At the PET-OMAD-S (machine-learned potential) level, Heusler ScAu$_2$Al (remark: without LO-TO splitting) shows a highest optical phonon frequency at Γ of 235 1/cm.
According to PBEsol, damiaoite (PtIn$_2$) has an average volume per atom of 21.6 A^3/atom. When it is measured, the volume is 21.37 Å³/atom (diffraction).
At the PET-OMAD-S (machine-learned potential) level, cubic K$_4$H$_3$Br [Pm$\bar{3}$m] shows an average volume per atom of 28.1 A^3/atom.
According to HSE06@PBE, zinc-blende ZnS (uniaxial strain ∥ [111]: +0.75%) has a calculated VBM–CBM gap of 3.38 eV. Measurements on unstrained ZnS (sphalerite, F-43m) find a band gap of 3.54 eV (298 K).